formula & space group & system & method & remark & result & experimental value \\
\hline
monoclinic GeHfN$_4$Si & #8 & - & DFT-PBEsol & - & cell volume per atom 11 Å3/atom & - \\
monoclinic Gd$_2$LiO$_6$Ru & #14 & - & PBE+U & - & lattice constant a 5.372 Å; lattice constant b 5.773 Å; lattice parameter c 9.291 Å; β angle of the conventional unit cell 124.7 ° & - \\
Zn2SeS & P-4m2 & - & DFT-HSE06 & - & computed band gap 2.9 eV & - \\
hexagonal FeGeNi & - & (11$\bar{2}$0)-plane biaxial strain: +0.8% & LDA (VWN) & - & electronic DOS in a window of about ±0.2 eV centered on the Fermi energy 1.111 states/eV per atom; spin polarization near the Fermi level -53.89 %; maximum local spin moment 2.174 μ_B & - \\
tetragonal AgFe$_2$InTe$_4$ & #121 & (001)-plane biaxial strain: -1.5% & DFT-PBEsol & - & strain component in the direction normal to (001) 2.253 % & - \\
hexagonal BN & #187 & (0001)-plane biaxial strain: +1% & rev-vdW-DF2 & without LO-TO splitting & maximum zone-center phonon frequency (no LO-TO splitting) 1291 cm^-1 & unstrained BN (hexagonal, AA' stacking, P63/mmc): highest zone-centre phonon 1367 cm⁻¹ (infrared spectroscopy) \\
HfGe2SiO8 & Pmmm & +1% uniaxial strain along [001] & HSE06@PBE & - & computed min. direct gap 3.445 eV & - \\
tetragonal InLi$_2$Sb & #123 & - & DFT-PBEsol & - & electronic DOS in a window of about ±0.2 eV centered on the Fermi energy 0.287 states/eV per atom; mean Fermi velocity ⟨v$_F$⟩ 10.34 10⁵ m/s & - \\